Computed values

* Sr2Ir3O8 in C2/m, element: Sr: harmonic phonons in HSE06 (with PBEsol+U's Born charges) root-mean-square displacement of Sr along one axis at 0 K by HSE06 0.039 Å, root-mean-square displacement of Sr along one axis at 298 K by HSE06 0.081 Å
* CoRu3B6 in P3m1: PBEsol bulk modulus 314 GPa
* ordered In0.2Al0.8N in P21: r2SCAN+rVV10 theoretical least direct gap 3.34 eV; vs experiment: In0.2Al0.8N (alloy, P63mc): band gap 4.24 eV (film, along c, 300 K, spectroscopic ellipsometry)
* ThTi3O8 in P2/c: HSE06 (remark: without LO-TO splitting) top optical phonon 844 cm-1
* CsAu4 in P-6m2, (10-13) surface: r2SCAN+rVV10 surface energy 0.49 J/m2
* CsKHg2Cd4Te7 in Cmm2, temperature: 300: Boltzmann equation in r2SCAN mean width of the phonons, as a share of their frequency, at 300 K by the Boltzmann equation in r2SCAN 8.62 %
* Sr3Ag8TiNb3O13 in C2: r2SCAN+rVV10 energy of formation -2.25 eV/atom
* Ir2Si3Te3 in R-3: r²SCAN volume 21.7 Å³/atom
* YMgAgPo3 in R3m: r²SCAN density 6.65 g/cm³, energy above competing phases 50 meV/atom, cohesive energy 3.33 eV/atom
* Cu2ZnS6 in Pnnm, (103) surface: r2SCAN+rVV10 work function 5.23 eV
* MnTiGeO5 in Pnma: r2SCAN+U energy of formation -2.48 eV/atom
* KNaMg2H2F4 in Cmmm, (010) surface: r2SCAN+rVV10 surface energy 0.58 J/m2
* PbNd3Hf3SbO14 in P3121: r²SCAN energy of formation -3.24 eV/atom
* ordered Hf0.5Zr0.5O2 in Cmmm, (110) surface: r²SCAN surface energy 1.41 J/m2
* ordered CdSe0.5S0.5 in R3m, temperature: 300: Boltzmann equation in the hybrid HSE06 mean lattice thermal conductivity in HSE06 at 300 K 10.5 W/(m K), lattice thermal conductivity in its worst direction at 300 K by the Boltzmann equation in HSE06 10.51 W/(m K), ratio of the best direction's lattice thermal conductivity to the worst's at 300 K by the Boltzmann equation in HSE06 1.01, mean width of the phonons, as a share of their frequency, at 300 K by the Boltzmann equation in HSE06 2.05 %, share of the lattice thermal conductivity that is tunnelling between modes at 300 K by the Boltzmann equation in HSE06 0.71 %
* Ca2BAsN4 in I-4, (130) surface: r²SCAN surface energy 0.95 J/m2
* PrFeOS2 in Pbcm, (011) surface: r²SCAN surface energy 0.69 J/m2
* MgMoO4 in I4132: r2SCAN+U net moment 0.00 μB/atom
* Al2SeO6 in P42/mnm, temperature: 300, grain: 20: r²SCAN lattice thermal conductivity along c at 300 K by the Boltzmann equation in r2SCAN 42.11 W/(m K)
* Ca2HfSnN4 in C2/m: HSE06 with spin-orbit coupling where it matters, over all directions mean electron mass 0.45 m_e
* Ti2PoO6 in C2/m, (20-3) surface: r²SCAN surface energy 0.86 J/m2
* Zr6Co16As7 in Fm-3m: a learned potential, Reuss's bound at 300 K, on a structure that the potential relaxed and DFT didn't Reuss bulk modulus at 300 K by a learned potential 190.3 GPa
* CaDy3Ni6P6O2 in P4mm: r²SCAN energy of formation -1.50 eV/atom
* AgBiS2 in P3121: Boltzmann equation in the hybrid HSE06 mean width of the phonons, as a share of their frequency, at 300 K by the Boltzmann equation in HSE06 44.00 %